Simulation summary

barium sulphate (space group I4_1/amd) by SG4 → calculated band gap Eg 5.62 eV
MgPdYGe2 (space group I-4m2) by BEEF-vdW → cell volume per atom 19.4 A^3/atom
AlBa2O3Br (space group P4/nmm) by DFT (PBEsol) → compression modulus 37 GPa
HfMn3P2 (space group I4mm), on the lattice of HfTi3P2 by AM05 → net magnetization 1.23 μ_B/atom
AuKC2 (space group P4/mmm) by WC → calculated band gap Eg 1.89 eV
Sc3Cu3SiSe8 (space group P-4), (001)-plane biaxial strain: -2.4% by DFT (PBEsol) (remark: without LO-TO splitting) → top zone-centre optical mode 399 cm^-1
SnCuBa (space group P4/nmm) by DFT (PBEsol) → lowest Γ-point phonon frequency excluding acoustic modes (imaginary reported as negative) 22.21 cm^-1
magnesium selenate (space group I-4), +1.5% biaxial strain in (001), no Poisson relaxation by DFT (r2SCAN) → low-frequency dielectric constant 3.5
SnIn2CdO6 (space group R3), uniaxial [1-100] strain of +3% by DFT (r2SCAN) → E_strain 6.218 meV per atom, uniaxial stress σ (positive in tension) 5.161 GPa
w-BN (space group P63mc), -1% biaxial strain in the (11-20) plane by DFT (r2SCAN) → (11-20) out-of-plane strain 0.208 %
MnBaGe (space group P4/nmm) by DFT (PBEsol) (remark: doubtful: it relaxed to a cell whose proportions differ from the given one's by over 8%) → cell volume per atom 27.1 A^3/atom; vs measured: volume 26.93 Å³/atom (diffraction)
CoTa2 (space group I4/mcm) by hybrid DFT (HSE06) → density of states within about 0.4 eV of the Fermi energy 0.645 states/eV per atom, highest Γ-point phonon frequency of the simulation cell 328.7 cm^-1